## Al10Co3PtRh (space group Pm)
MACE-MPA-0 (machine-learned potential) results
atomic volume: 15.8 Å3/atom

## Fe2Sr3O5Br2 (space group I4/mmm), +0.75% strain applied along the [001] axis
PBE+D3(BJ) results
atomic volume: 16.5 Å3/atom
experiment: unstrained Fe2Sr3O5Br2 (I4/mmm): volume 16.56 Å³/atom (diffraction)

## TiGe (space group F-43m)
PW91 results
atomic volume: 25.0 Å3/atom

## MgZnO2 (space group P3m1), +0.5% biaxial strain in the (0001) plane
PBE+D3 results
atomic volume: 12.1 Å3/atom